## FeCl4 (iron tetrachloride) (Cmmm, No. 65)
HSE06 results
calculated largest gap near E_F: 0.769 eV
calculated HOMO-LUMO energy gap ΔE_HL: 0.769 eV
max. atomic spin moment m_s: 2.278 μ_B

## AgAlTe2 (silver aluminum telluride) (I-42d, No. 122), W substitutional on Al, 1-in-8 replacement
HSE06 results
calculated largest gap near E_F: 1.003 eV
calculated HOMO-LUMO energy gap ΔE_HL: 1.003 eV
total spin moment m_s of the cell: 1 μ_B
max. atomic spin moment m_s: 0.715 μ_B
measured: undoped AgAlTe2 (chalcopyrite, I-42d): band gap 2.27 eV (direct)

## hexagonal GaO3Y (P6_3cm, No. 185), In substitutional on Ga, 1-in-6 replacement
PBEsol results
calculated largest gap near E_F: 2.870 eV
calculated HOMO-LUMO energy gap ΔE_HL: 2.870 eV

## Al7As8Cd2GeS2 (Pm, No. 6), two solute atoms near each other
r2SCAN+D3(BJ) results
remark: doubtful: a label or description may not fit the structure that was computed
calculated largest gap near E_F: 0.908 eV

## AlGa6InN8 (P-4m2, No. 115), neutral In-on-Ga antisite (site 1 of 2), 32-atom host supercell
HSE06 results
calculated largest gap near E_F: 2.651 eV
calculated HOMO-LUMO energy gap ΔE_HL: 2.651 eV

## chalcopyrite zinc silicon arsenide (I-42d, No. 122), Hg substitutional on Zn, 1-in-16 replacement
SOGGA results
calculated largest gap near E_F: 0.979 eV
calculated HOMO-LUMO energy gap ΔE_HL: 0.979 eV
measured: undoped ZnSiAs2 (I-42d): band gap 1.7 eV

## Ba2CuO6Te (C2/m, No. 12)
PBE0-1/3 results
remark: doubtful
calculated largest gap near E_F: 4.885 eV

## CaPS3 (R-3, No. 148), neutral native Ca interstitial, 40-atom host supercell
LDA results
calculated largest gap near E_F: 2.357 eV
calculated HOMO-LUMO energy gap ΔE_HL: 0.000 eV

## BaCuPS4 (I-4, No. 82)
optB88-vdW results
calculated largest gap near E_F: 1.870 eV
calculated HOMO-LUMO energy gap ΔE_HL: 1.870 eV

## HgO (mercury(II) oxide) (C2/c, No. 15), Zn substitutional on Hg, 1-in-18 replacement
HSE06+D3(BJ) results
calculated largest gap near E_F: 2.455 eV
calculated HOMO-LUMO energy gap ΔE_HL: 2.455 eV
measured: undoped HgO (Pnma): band gap 2.21 eV (300 K)

## B2 rubidium hydride
MN15-L results
calculated largest gap near E_F: 3.366 eV
calculated HOMO-LUMO energy gap ΔE_HL: 3.366 eV
measured: RbH (Fm-3m): band gap 4.91 eV (powder, optical transmission)

## PtS (P42/m)
MN12-SX results
calculated largest gap near E_F: 1.528 eV
calculated HOMO-LUMO energy gap ΔE_HL: 1.528 eV
measured: PtS (P42/mmc): optical gap 1.4 eV (at an unstated temperature, by diffuse reflectance)

## FrCuCl3 (C2/c), Br substituting for Cl (5-fold site), 1 in 18
PBEsol results
calculated largest gap near E_F: 3.078 eV
calculated HOMO-LUMO energy gap ΔE_HL: 0.341 eV

## BaO3Sn2 (Pnna, No. 52), neutral Ba vacancy, 24-atom host supercell
PBEsol results
calculated largest gap near E_F: 1.118 eV
calculated HOMO-LUMO energy gap ΔE_HL: 0.000 eV

## γ-GeSe4Sr2, S substitutional on Se (3-fold site), 1-in-16 replacement
HSE06 results
calculated largest gap near E_F: 2.790 eV
calculated HOMO-LUMO energy gap ΔE_HL: 2.790 eV
measured: undoped GeSe4Sr2 (Ama2): band gap 2.0 eV (optical)

## ferroelectric LiNbO3 (R3c), Ta substituting for Li, 1 in 14
HSE12s results
remark: doubtful: the run may have ended in a false, metastable or unconverged electronic or spin state
calculated largest gap near E_F: 4.154 eV
calculated HOMO-LUMO energy gap ΔE_HL: 0.000 eV
total spin moment m_s of the cell: 2 μ_B
max. atomic spin moment m_s: 0.358 μ_B
measured: undoped LiNbO3 (R3c): optical gap 3.72 eV (single crystal, nominally pure, congruent composition (Li-deficient), optical transmission edge)